When simple cubic elemental tin is calculated with PET-OMAD-S (machine-learned potential), the atomic volume is 28 Å³/atom. As measured, Sn (I41/amd) has a volume of 27.05 Å³/atom (diffraction).
We ran AM05 on anti-La2O3-type Mg3Sb2 and found that its atomic volume is 26 Å³/atom. As measured, it has a volume of 26.18 Å³/atom (diffraction).
We ran GGA-PBEsol on Al2PSb [R3m] and found that its atomic volume is 25 Å³/atom.
When monoclinic Y6ScGaN8 [C2/m, No. 12] (-3% strain applied along the [010] axis) is calculated with PET-OMat-S+D3(BJ) (machine-learned potential), the atomic volume is 13 Å³/atom.